We ran MACE-MPA-0 (machine-learned potential) on NaBaSF (P4/nmm, no. 129) (+2.4% [001] uniaxial strain) and found that its average volume per atom is 23.5 Å3/atom.

We ran r2SCAN on orthorhombic perovskite YInO3 (pressure: 6 GPa) and found that its static dielectric constant ε0 is 32.0. In experiments on YInO3 (P63cm) at ambient pressure, the static permittivity is 10 (295 K, impedance spectroscopy).

We ran PBEsol on Cs2SnS2O8 (R-3m, no. 166) and found that its Debye temperature derived from elastic moduli is 214.1 K.

When AgInSe2O8 (C2/m, no. 12) is calculated with GAM, the formation energy per atom is -0.70 eV per atom.

We ran r2SCAN+rVV10 on PtTe (R-3m, no. 166) (+2.4% uniaxial deformation along [1-100], cell otherwise fixed) and found that its density of states N(E) averaged over approximately EF ± 0.2 eV is 0.444 states/eV per atom and its mean Fermi speed is 8.138 10⁵ m/s.

We ran PET-OMat-S (machine-learned potential) on MgHg2BeTe4 (P-4m2) and found that its average volume per atom is 32.3 Å3/atom.

When PbCdSTe (R3m, no. 160) is calculated with PET-MAD-S 1.6 (machine-learned potential) (remark: without LO-TO splitting), the highest phonon wavenumber at q = 0 (without LO–TO splitting) is 224 cm^-1.

When TiNb3B4 (Cm, no. 8) is calculated with PBEsol, the longitudinal wave velocity of the polycrystalline aggregate is 8.783 km s⁻¹, the speed of sound (shear waves, polycrystal) is 5.435 km s⁻¹ and the Debye temperature derived from elastic moduli is 802.1 K.

When TaW3Ru2 (Cmmm, no. 65) is calculated with r2SCAN+rVV10, the density of states N(E) averaged over approximately EF ± 0.2 eV is 0.972 states/eV per atom.

When BaCaAs2 (P-6m2, no. 187) (-2% [1-100] uniaxial strain) is calculated with HSE06, the a is 4.717 Å, the unit-cell edge length c is 6.391 Å, the D_calc is 4.352 g cm⁻³, the average nearest-neighbour interatomic distance is 2.848 Å, the minimum first-shell coordination distance d_min of As is 2.527 Å and the largest As–ligand distance in the first coordination shell is 2.527 Å.

We ran r2SCAN+rVV10 on SnMgSe2 (P63mc, no. 186) (remark: without LO-TO splitting) and found that its highest phonon wavenumber at q = 0 (without LO–TO splitting) is 306 cm^-1.

When AuBiS2 (R-3m) is calculated with HSE06, the calculated lowest direct bandgap is 2.307 eV.

We ran LDA+U on RbCrF6 (R-3, no. 148) ((0001) plane strained biaxially by -3.6%) and found that its maximum spin magnetic moment on a single atom is 1.069 μB, its strain-induced change in total energy is 12.01 meV atom⁻¹ and its average in-plane stress (σxx + σyy)/2 (tensile > 0) is -3.729 GPa.

When ScNi2B2 (C2/c, no. 15) is calculated with PBEsol, the formation energy per atom is -0.58 eV per atom.

We ran PBEsol on MgO2 (Pa-3, no. 205) and found that its formation energy per atom is -1.76 eV per atom. In the lab, MgO2 (Pa-3) shows a formation enthalpy of -148.9 kcal/mol (298 K).

We ran LDA on MnGa (Cmcm, no. 63) ([100], [010] shear strain component = +3.6%) and found that its net magnetization is 1.30 Bohr magnetons per atom.